* ordered GaSe0.5S0.5, 2D sheet, biaxial in-plane strain ε = +2%: DFT-PBE mean nearest-neighbour distance 2.454 Å, out-of-plane distance between the outermost atoms 4.683 Å, shortest Se nearest-neighbour distance 2.496 Å, distance from selenium to the furthest atom in its first coordination sphere 2.496 Å
* HfNBr (hafnium nitride bromide) [Pmmn, #59], at p = 6 GPa: PBE+D3(BJ) V/N 19 A^3/atom; vs measured: HfNBr (Pmmn) at ambient pressure: volume 21.12 Å³/atom (diffraction)
* HFeO2 [Pnma, #62]: SevenNet-l3i5 (machine-learned potential) V/N 9 A^3/atom; vs measured: HFeO2 (Cmc21): volume 9.31 Å³/atom (diffraction)
* ordered Si0.5Ge0.125Sn0.375 [Cm, #8], ε_biax = +1.2% in the (001) plane: DFT-PBE cell parameter a 8.519 Å, b-axis length 8.447 Å, cell parameter along the c axis 5.912 Å, ρ 4.224 g cm⁻³, mean nearest-neighbour distance 2.518 Å, shortest Ge nearest-neighbour distance 2.497 Å
* WFe2Al [I4/mmm, #139]: PET-OMat-S (machine-learned potential) (remark: doubtful) B0 225 GPa
* SnHfO2S [P4/mmm, #123], at p = 6 GPa: DFT (r2SCAN) dilatation ΔV/V -4.316 %
* Ti2AgIn [P4mm, #99]: DFT (LDA) cell parameter a 3.283 Å, cell parameter along the c axis 6.321 Å, ρ 7.760 g cm⁻³, mean nearest-neighbour distance 2.776 Å, shortest Ti nearest-neighbour distance 2.722 Å, distance from titanium to the furthest atom in its first coordination sphere 3.317 Å
* W3Mo5 [Cmm2]: DFT-PBEsol electronic DOS in a window of about ±0.2 eV centered on the Fermi energy 0.586 states/eV per atom
* Li2TiMoO6 [R3], +1.5% biaxial strain in the (11-20) plane: DFT-PBE V/N 11 A^3/atom
* Cs2HBr [P4/mmm]: PET-MAD-S 1.6 (machine-learned potential) formation energy from the elements -1.2 eV per atom
* LiNi2P2O8 [P2_1/c, #14]: PBE+U cell parameter a 4.765 Å, b-axis length 10.11 Å, cell parameter along the c axis 7.433 Å, angle between the a and c axes of the conventional cell 128.4 °
* fluorite-type magnesium fluoride [Fm-3m, #225]: PBE0 calculated minimum vertical band gap 10.17 eV; vs measured: MgF2 (P42/mnm): band gap 12.0 eV
* Bi3SbTe6, sheet: PBE+D3(BJ) mh* (harmonic average over directions) 0.534 m₀
* ordered Cs0.5Li0.5NbO3 [R3, #146]: DFT (LDA) (remark: doubtful: this method may have relaxed the cell to another structure than the given one) formation energy from the elements -2.9 eV per atom
* InGa2N3 [Cm], Cm order with 44% unlike pairs: GFN1-xTB (tight binding) V/N 14 A^3/atom
* half-Heusler TiNiGe: DFT-PBEsol mh* (harmonic average over directions) 0.871 m₀, modulus of rigidity (Hill average) 90.40 GPa, Hill Young's modulus EH 228.2 GPa, elastic modulus C11 263.9 GPa, elastic modulus C12 108.2 GPa